First-principles data

Q: What does DFT (r2SCAN) give for Ni$_{8}$Zn$_{8}$CSb$_{8}$ (space group Imm2, #44) (without spin polarization)?
A: The V/N is 17 Å³ per atom.

Q: What does DFT (r2SCAN) give for BaAg (space group Pnma, #62)?
A: The V/N is 36 Å³ per atom.
In experiments on it, the volume is 35.86 Å³/atom (diffraction).

Task: estimate the DFT (r2SCAN) result for Sc7TaW12O48 (space group P1).
Answer: V/N 18 Å³ per atom

Task: estimate the DFT (r2SCAN) result for Y4In2O (space group I4/mmm).
Answer: V/N 25 Å³ per atom

Q: What does r2SCAN+rVV10 give for SrLaO (space group C2/m)?
A: The V/N is 37 Å³ per atom.

Task: estimate the DFT (r2SCAN) result for Ba$_{3}$(AsO$_{4}$)$_{2}$ (space group R$\bar{3}$m, #166).
Answer: V/N 16 Å³ per atom
Experimentally, it has a volume of 15.63 Å³/atom (diffraction).

Q: What does r2SCAN+U give for ZnV2O6 (space group Pbcn)?
A: The V/N is 10 Å³ per atom.
Experimentally, ZnV2O6 (C2) has a volume of 11.07 Å³/atom (diffraction).

Task: estimate the DFT (r2SCAN) result for Cu2HgSnTe3Se (space group Cm).
Answer: V/N 29 Å³ per atom

Task: estimate the DFT (r2SCAN) result for ErAgW$_{2}$O$_{8}$ (space group C2/m, #12).
Answer: V/N 12 Å³ per atom
In experiments on it, the volume is 12.60 Å³/atom (diffraction).

Task: estimate the DFT (r2SCAN) result for W$_{2}$Ir$_{3}$B$_{5}$ (space group Imm2, #44).
Answer: V/N 11 Å³ per atom

Task: estimate the DFT (r2SCAN) result for AgBi$_{3}$Ta$_{12}$O$_{36}$ (space group P1, #1).
Answer: V/N 13 Å³ per atom

Q: What does DFT (r2SCAN) give for In$_{5}$Sn (space group Cmmm, #65)?
A: The V/N is 27 Å³ per atom.

Task: estimate the r2SCAN+rVV10 result for Ba$_{3}$OSe$_{2}$ (space group C2/c, #15).
Answer: V/N 32 Å³ per atom

Q: What does r2SCAN+rVV10 give for Cs$_{3}$HTe$_{2}$ (space group P2$_{1}$/c, #14)?
A: The V/N is 43 Å³ per atom.

Task: estimate the DFT (r2SCAN) result for Ba6La2Fe4O15 (space group Cc).
Answer: V/N 16 Å³ per atom

Task: estimate the DFT (PBEsol) result for V3AsN (space group Cmcm).
Answer: V/N 12 Å³ per atom